Simulation summary

Calculations on NdB4 (P4/mbm) with optB86b-vdW yield an average volume per atom of 11 Å³/atom. Experiment gives it a volume of 10.56 Å³/atom (diffraction).